GGA-PBE predicts that 3C-SiC (remark: without LO-TO splitting) has a maximum zone-center phonon frequency (no LO-TO splitting) of 775 1/cm. Measurements on it find a highest zone-centre phonon of 797.5 cm⁻¹ (3C (zinc blende), 292 K, FTIR reflectance).

MS2 predicts that antifluorite Li2S (space group Fm-3m, no. 225) (biaxial ε∥ = -2%, (001) plane) has a V/N of 15 Å3/atom. In experiments on unstrained Li2S (Fm-3m), the volume is 15.62 Å³/atom (diffraction).

GGA-PBE gives Dy2Co7BC2 (space group P6/mmm, no. 191) an a-axis lattice constant of 4.975 Å and a cell length c of 12.65 Å.

BLYP predicts that YSc2As3 (space group P4/mmm, no. 123) has a density of states N(E) averaged over approximately EF ± 0.4 eV of 0.121 states/eV per atom.

GGA-PBEsol gives InAlPAs (space group Pmm2, no. 25) (biaxial ε∥ = -3%, (001) plane) a strain energy of 13.79 meV/atom and a ⟨σ∥⟩ (tension positive) of -3.180 GPa.

r²SCAN predicts that CaSnF6 (space group R-3, no. 148) (remark: doubtful) has a hole eff. mass (directional harmonic avg.) of 6.519 m₀.

GGA-PBEsol gives half-Heusler NbFeSb a Voigt-Reuss-Hill Poisson ratio ν_VRH of 0.295, an aggregate compressional wave velocity VP of 5.844 km s⁻¹, a transverse elastic wave velocity in the polycrystal of 3.149 km s⁻¹ and a Debye temperature (elastic) of 407.0 K. Experimentally, it has a Debye temperature of 375 K (polycrystal, calorimetric, C/T vs T² fit below 11 K).

GGA-PBEsol gives BaSrRu2O6 (space group Amm2, no. 38) (ε_[001] = -0.5%, uniaxial) a maximum first-shell bond length around ruthenium of 2.043 Å and an average Poisson strain of 0.132 %.

GGA-PBE gives CoFe (space group P-6m2, no. 187) (biaxial ε∥ = -1%, (0001) plane) (remark: without LO-TO splitting) a maximum zone-center phonon frequency (no LO-TO splitting) of 303 1/cm.

SevenNet-0+D3(BJ) (machine-learned potential) predicts that ordered InSe0.5S0.5 (space group R3m, no. 160) (remark: without LO-TO splitting) has a maximum zone-center phonon frequency (no LO-TO splitting) of 270 1/cm.

SevenNet-l3i5 (machine-learned potential) predicts that Li2MnN2 (space group P-3m1, no. 164) has a formation enthalpy of -0.5 eV/atom.

PBE+D3(BJ) gives AsVSe4 (space group P-6m2, no. 187) a formation enthalpy of -0.2 eV/atom.